At the PBEsol level, cubic potassium hexafluorogermanate shows an average volume per atom of 15.4 Å^3/atom. In the lab, K2GeF6 (P-3m1) shows a volume of 14.13 Å³/atom (diffraction).
According to PBEsol, intermetallic Au8Ag2InSn (C2/m, monoclinic) has an average volume per atom of 17.7 Å^3/atom.
According to BEEF-vdW, intermetallic MnCu2Ni (P4/mmm, tetragonal) has an average volume per atom of 12.5 Å^3/atom.
According to r²SCAN, LaPo (Fm-3m) has an average volume per atom of 36.7 Å^3/atom.
At the MS0 level, Cs1 Rb2 S2 Se2 Ta1 (Fmm2, orthorhombic) shows an average volume per atom of 37.0 Å^3/atom.
At the HSE06 level, As2 Ga5 N3 (C2, monoclinic) shows an average volume per atom of 15.1 Å^3/atom.
At the PET-MAD-S 1.6+D3(BJ) (machine-learned potential) level, S4 Se2 Sn3 (C2/m, monoclinic) shows an average volume per atom of 24.0 Å^3/atom.
According to r²SCAN+rVV10, intermetallic Pt2PdIn4 (R-3m, rhombohedral) has an average volume per atom of 20.8 Å^3/atom.
At the PET-OMat-S (machine-learned potential) level, As1 Rh1 S1 (P213, cubic) shows an average volume per atom of 16.5 Å^3/atom.
At the r²SCAN level, Ba4 Bi2 K1 O10 Rb1 (C2/m, monoclinic) shows an average volume per atom of 18.9 Å^3/atom.
According to PBEsol, Sb1 Te1 U1 (P4/nmm, tetragonal) has an average volume per atom of 26.5 Å^3/atom. In the lab, it shows a volume of 28.15 Å³/atom (diffraction).
At the PET-OMat-S (machine-learned potential) level, TaVGe (tantalum vanadium germanide) (Imma, orthorhombic) shows an average volume per atom of 15.3 Å^3/atom.